Ta7Pt in I4/mmm, uniaxial strain ε = -0.5% along [100] by HSE06 => volume 17.5 Å3/atom
Mg3BN3 in P63/mmc, +1.5% biaxial strain in the (0001) plane by MS1 => volume 12.7 Å3/atom [measured: unstrained Mg3BN3 (P63/mmc): volume 12.46 Å³/atom (diffraction)]
Fe2Co3 in I4/mmm by LDA => volume 10.5 Å3/atom
Hf2NbGe in P4/mmm by PBEsol => volume 18.4 Å3/atom